Simulation summary

AlCoFe4Si4 in P4mm
functional: DFT-r2SCAN
density: 6.75 g/cm³
energy above competing phases: 22 meV/atom
cohesive energy: 4.89 eV/atom
states at Fermi level: 0.17 per eV per atom

Ta5CN4 in P-6m2
functional: DFT-r2SCAN
density: 14.82 g/cm³
energy above competing phases: 88 meV/atom
cohesive energy: 7.79 eV/atom
states at Fermi level: 0.23 per eV per atom

Fe3Ho2Si5 in P4/mnc
functional: DFT-r2SCAN
density: 7.34 g/cm³
energy above competing phases: -11 meV/atom
states at Fermi level: 0.30 per eV per atom

AuAgNa4 in P4/mcc
functional: DFT-r2SCAN
density: 4.28 g/cm³
energy above competing phases: 12 meV/atom
cohesive energy: 1.91 eV/atom
states at Fermi level: 0.33 per eV per atom

ordered Ge0.75Si0.25 in R-3
functional: r2SCANh
density: 5.13 g/cm³
energy above competing phases: 201 meV/atom

Sc7Ti4N12 in P1
functional: DFT-r2SCAN
density: 4.41 g/cm³
energy above competing phases: 32 meV/atom
cohesive energy: 6.53 eV/atom
states at Fermi level: 0.13 per eV per atom

AlRuRe in P4mm
functional: DFT-PBEsol
density: 12.73 g/cm³
states at Fermi level: 0.65 per eV per atom

Al2BeGeAs4 in I-42m
functional: DFT-r2SCAN
density: 4.22 g/cm³
energy above competing phases: 25 meV/atom
cohesive energy: 3.70 eV/atom

Hf2Zr2C3Cl2 in R-3m
functional: r2SCAN+D4
density: 7.59 g/cm³
energy above competing phases: 22 meV/atom
states at Fermi level: 0.17 per eV per atom

YCaH4 in P4/mmm
functional: DFT-r2SCAN
density: 2.99 g/cm³
energy above competing phases: 34 meV/atom
states at Fermi level: 0.25 per eV per atom

InSb2SeS3Cl in P2/m
functional: r2SCAN+rVV10
density: 5.06 g/cm³
cohesive energy: 3.25 eV/atom

Cu3SeS2 in P-3m1
functional: DFT-r2SCAN
density: 5.22 g/cm³
energy above competing phases: 10 meV/atom
cohesive energy: 3.61 eV/atom
states at Fermi level: 0.30 per eV per atom

La3Mg2P2Se2 in R-3m
functional: r2SCAN+rVV10
density: 5.10 g/cm³
energy above competing phases: 43 meV/atom
cohesive energy: 4.85 eV/atom
states at Fermi level: 0.46 per eV per atom

Be3HgF6 in R3m
functional: r2SCAN+rVV10
density: 3.31 g/cm³
cohesive energy: 4.86 eV/atom

V2FeAgO7 in P-1
functional: r2SCAN+U
density: 4.42 g/cm³
energy above competing phases: -3 meV/atom

RbTeO3 in Cc
functional: DFT-r2SCAN
density: 4.78 g/cm³
cohesive energy: 3.68 eV/atom

InScNa2S4 in R-3m
functional: DFT-r2SCAN
density: 3.38 g/cm³
energy above competing phases: 1 meV/atom
cohesive energy: 4.11 eV/atom

HBO2 in Cc
functional: DFT-r2SCAN
density: 2.58 g/cm³
energy above competing phases: 47 meV/atom
cohesive energy: 5.51 eV/atom
experimental value: HBO2 (metaborite, P-43n): density = 2.49 g/cm³ (calculated from X-ray cell)

NiBe3 in Pmma
functional: DFT-r2SCAN
density: 4.27 g/cm³
energy above competing phases: 9 meV/atom
cohesive energy: 4.30 eV/atom
states at Fermi level: 0.21 per eV per atom

ZnSb2 in I-42d
functional: r2SCAN+rVV10
density: 5.25 g/cm³
energy above competing phases: 84 meV/atom
cohesive energy: 2.40 eV/atom

CdPb3Te4 in Pm-3m
functional: r2SCAN+rVV10
density: 7.89 g/cm³
energy above competing phases: 59 meV/atom
cohesive energy: 3.00 eV/atom
states at Fermi level: 0.07 per eV per atom

NiTbGeH2 in P6_3/mmc
functional: DFT-r2SCAN
density: 8.36 g/cm³
energy above competing phases: -15 meV/atom
states at Fermi level: 0.24 per eV per atom

Sc2O3 in Pna2_1
functional: DFT-r2SCAN
density: 3.72 g/cm³
energy above competing phases: 95 meV/atom
cohesive energy: 7.07 eV/atom
experimental value: Sc2O3 (Ia-3): cohesive energy = 7.03 eV per atom (with the zero-point motion left in, extrapolated to 0 K, from enthalpies of formation and atomisation); Sc2O3 (body-centred cubic, Ia-3): density = 3.864 g/cm³

NaCs2As3O9 in P6_3/m
functional: DFT-r2SCAN
density: 3.97 g/cm³
energy above competing phases: 31 meV/atom
cohesive energy: 4.07 eV/atom

SrTi2SnO6 in I4mm
functional: DFT-r2SCAN
density: 5.18 g/cm³
energy above competing phases: 57 meV/atom
cohesive energy: 6.09 eV/atom

CaAl2O4 in P21/m
functional: DFT-r2SCAN
density: 3.64 g/cm³
energy above competing phases: -13 meV/atom
cohesive energy: 6.27 eV/atom
experimental value: CaAl2O4 (P21/c): density = 2.98 g/cm³ (printed as relative density)

cubic perovskite MgCsF3
functional: DFT-r2SCAN
density: 4.82 g/cm³
energy above competing phases: 48 meV/atom
cohesive energy: 4.46 eV/atom

YSi2 in P6/mmm
functional: DFT-r2SCAN
density: 4.20 g/cm³
energy above competing phases: 96 meV/atom
cohesive energy: 5.03 eV/atom
states at Fermi level: 0.61 per eV per atom
experimental value: density = 4.265 g/cm³ (hexagonal, X-ray)

Nb10Ta5Ba2O32 in P1
functional: DFT-r2SCAN
density: 6.95 g/cm³
energy above competing phases: 0 meV/atom
cohesive energy: 7.02 eV/atom
states at Fermi level: 0.23 per eV per atom

Ge3As2Te6 in Cm
functional: rev-vdW-DF2
density: 6.19 g/cm³
experimental value: Ge3As2Te6 (trigonal, R-3m): density = 6.29 g/cm³ (X-ray density)

SnIn2O5 in Cmcm
functional: DFT-r2SCAN
density: 6.29 g/cm³
energy above competing phases: 58 meV/atom
cohesive energy: 4.58 eV/atom

Sc6SiN4 in I4/mmm
functional: DFT-PBEsol
density: 4.04 g/cm³
energy above competing phases: 86 meV/atom
states at Fermi level: 0.47 per eV per atom